First-principles data

Compound	Space group	measured	Theory	Average volume per atom [Å^3/atom]
Zr5GaBi	P21/m	-	r²SCAN	22.6
SrCO3	P-62c, #190	SrCO3 (Pnma): volume 12.84 Å³/atom (diffraction)	r²SCAN	15.4